First-principles data

Au3In intermetallic (Pm-3m) was studied in r2SCAN meta-GGA (remark: doubtful: it includes the strain energy of another functional's geometry), where its structural energy difference relative to the P-3m1 form equals -92.75 meV/atom.

Within DFT (PBEsol), Cs2HgGeCl6 (Amm2) (remark: without LO-TO splitting) is found to have a top zone-centre optical mode of 220 cm^-1.

Within LAK, ZrTa3Si4 (zirconium tantalum silicide) (Pm) is found to have a DOS near EF (about ±0.2 eV) of 0.450 states/eV per atom.

Ge3C2 (Imm2) (pressure: 16 GPa) was studied in optB86b-vdW, where its calculated E_gap equals 0.00 eV.

Within DFT (PBEsol), MoRu2Ir2Al4 intermetallic (P3m1) is found to have a volume of 16.6 Å3/atom.

LaScF6 (lanthanum scandium fluoride) (P-3m1) was studied in SevenNet-l3i5+D3(BJ) (machine-learned potential), where its C44 equals 20.82 GPa.

anatase (TiO2) was studied in PET-OMat-S (machine-learned potential), where its wavenumber of the lowest-lying optical phonon at the Brillouin zone centre (negative if imaginary) equals 100.6 cm^-1.

InBN2 (Pmm2) was studied in vdW-DF2, where its conduction-band effective mass equals 0.25 m₀.

GeSi2N4 (P21/m) (+0.8% (001) biaxial strain) was studied in GFN1-xTB (tight binding), where its conduction-band effective mass equals 1.05 m₀.

ordered Zr0.4Ti0.6N (R-3m) (applied [0001]–[1-100] shear of +1.5%) was studied in DFT-LDA, where its calculated E_gap equals 0.00 eV.

Within AM05, a nanosheet of InSe (indium selenide) (isotropic in-plane strain of -0.5%) is found to have a wavenumber of the lowest-lying optical phonon at the Brillouin zone centre (negative if imaginary) of 36.24 cm^-1.

Within DFT (PBEsol), ThPt2Si2 (thorium platinum silicide) (P4/nmm) (-2% (001) biaxial strain) is found to have a volume of 17.3 Å3/atom.

Within MACE-MPA-0 (machine-learned potential), Mg2PCl (R3m) (+2.4% biaxial strain in the (0001) plane, other dimensions held) (remark: without LO-TO splitting) is found to have a top zone-centre optical mode of 362 cm^-1.

Within PBE+D3(BJ), Hf3ReS4Se4 (P3m1) (pressure: 4 GPa) is found to have an a-axis length of 3.448 Å, a lattice constant c of 23.34 Å, a density ρ of 8.056 g/cm³, an average nearest-neighbor distance of 2.543 Å and an average distance from the Hf site to its 6 nearest neighbors of 2.582 Å.

Within PET-MAD-S 1.6 (machine-learned potential), BaSrHfSnO6 (P42/mmc) (-4.5% (001) biaxial strain) is found to have a volume of 13.1 Å3/atom.

Within HSE06@PBE, Hf3ZrO8 (P-42m) (-3% uniaxial strain along [001], other dimensions held) is found to have a calculated E_gap of 6.17 eV.

Sn4SSeTe2 (P2/m) was studied in rev-vdW-DF2, where its volume equals 30.2 Å3/atom.

ZnSiO3 (Ibam) was studied in PBE0@PBE, where its calculated minimum direct band gap equals 6.250 eV.

Within PET-OMat-S (machine-learned potential), NiSi (Pmmn) (remark: without LO-TO splitting) is found to have a top zone-centre optical mode of 413 cm^-1. In experiments on NiSi (Pnma), the highest zone-centre phonon is 398 cm⁻¹ (film, Raman scattering at room temperature).

Within DFT-LDA, ordered Si1.5Ge1.5N4 (Pm) (biaxially strained by +1% in the (001) plane, cell otherwise fixed) is found to have a hole conductivity effective mass (directional harmonic mean) of 1.167 m₀.

Within DFT (PBE), a sheet of TiMo2S4Se2 is found to have an E_form of -0.83 eV per atom.

In2PSb (P-4m2) was studied in DFT-LDA, where its shear modulus (VRH average) equals 26.54 GPa, its Hill-averaged Young's modulus equals 68.82 GPa, its C11 equals 97.84 GPa, its C12 equals 27.21 GPa, its C13 equals 44.09 GPa and its C33 equals 81.06 GPa.

TiWMoSi6 (titanium tungsten molybdenum silicide) (Fmm2) was studied in MACE-MPA-0 (machine-learned potential) (remark: without LO-TO splitting), where its top zone-centre optical mode equals 387 cm^-1.

CoNiSi (cobalt nickel silicide) (F-43m) was studied in DFT (PBEsol), where its K0 equals 177 GPa.